| Formula | Space group | System | lab value | Theory | Remark | Result |
|---|---|---|---|---|---|---|
| YAlO3 | Imma | - | - | HSE06@PBE | - | calculated widest gap near the Fermi level 6.299 eV; calculated gap between filled and empty levels 6.299 eV |
| alpha-Sr2VO4 | I4/mmm | - | volume = 13.22 Å³/atom (diffraction) | GGA-PBEsol | - | volume 12.9 Å³/atom |
| PdNiGe$_2$ | Pmn2$_1$, No. 31 | (100) face, 5.3 Å thick film | - | GGA-PBE | - | work function 4.37 eV |
| pyrite-type cobalt ditelluride | - | (110) face, 4.4 Å thick film | - | r²SCAN | doubtful: it includes the strain energy of another functional's geometry | surface energy 0.58 J/m2 |
| HfZrSiGeO8 | I-4 | - | - | MACE-MPA-0 (machine-learned potential) | - | formation energy -2.98 eV/atom |
| half-Heusler TaFeSb | F-43m | (110) surface, 6.3 Å film | bulk TaFeSb (F-43m): band gap = 0.53 eV (room-temperature FTIR reflectance) | WC | doubtful | calculated band gap 0.00 eV |
| Ga$_2$PSb | Pmn2$_1$, No. 31 | (100) face, 6.2 Å thick film | - | GGA-PBE | - | ionization potential 5.21 eV |
| Pb2SSe | Pmn21 | - | - | GGA-PBEsol | - | formation energy -0.53 eV/atom |
| HfTi$_2$Si$_3$C$_6$ | P31m, No. 157 | - | - | r²SCAN | - | calculated widest gap near the Fermi level 1.342 eV; calculated gap between filled and empty levels 1.342 eV |
| AuInSeTe | R3m, No. 160 | - | - | PBEsol+D3(BJ) | - | density of states within about 0.4 eV of the Fermi level 0.262 states/eV per atom |
| WMoSe4 | P-6m2 | Sb substituting for Mo, under +2.4% of biaxial strain in the (0001) plane, 1 in 4 | - | PBE+D3(BJ) | - | substitution energy 4.25 eV |
| W$_3$Ag | Pm$\bar{3}$m, No. 221 | neutral V$_{Ag}$ center, 32-site supercell | - | GGA-PBEsol | - | mean outward shift of the defect site's first shell of neighbours -0.049 Å; largest shift of a host atom 0.049 Å |
| Ni$_3$Al$_4$ | C2/m, No. 12 | (001) face, 9.1 Å thick film | - | GGA-PBEsol | - | work function 4.52 eV |
| zinc-blende indium bismuthide | - | (110) face, 11.8 Å thick film | - | GGA-PBEsol | - | density of states within about 0.2 eV of the Fermi level 0.040 states/eV per atom |
| copper (Cu) | - | slab model of the (001) surface, ca. 11 Å thick, outermost copper exchanged for nickel | - | GGA-PBEsol | - | spin polarisation near the Fermi level -59.68 %; largest spin moment on one atom 0.449 μB |
| InGaS2 | R3m | sheet, 3 layers | - | PBE+D3(BJ) | doubtful | ionization potential 5.34 eV |
| beta-Ga2O3 | C2/m | (100) surface, 18.2 Å film | electron affinity = 4 eV (single crystal, (100) face, photoemission spectroscopy) | RPBE | - | electron affinity 4.72 eV |
| YCl | R-3m | sheet, 3 layers | - | GGA-PBE | - | work function 4.75 eV |
| SnGe4Si | P3m1 | - | - | PET-MAD-S 1.6 (machine-learned potential) | - | bulk modulus 61 GPa |
| antifluorite Be2B | Fm-3m | (311) surface, 11.0 Å film | - | PBEsol+D3(BJ) | - | work function 4.92 eV |
| Hf3SSe5 | R3 | sheet, 2 layers | - | rSCAN | - | calculated band gap 0.98 eV |
| TaNb$_2$N$_3$ | P$\bar{6}$m2, No. 187 | - | - | optB88-vdW | - | density of states within about 0.4 eV of the Fermi level 0.107 states/eV per atom |
| SnGeSe4 | P2/m | - | - | PBE+D3(BJ) | - | mean distance from Se to its 3 nearest neighbours 2.653 Å |
| InSn | P63/mmc | (10-10) surface, 12.0 Å film | - | revPBE | - | work function 3.83 eV |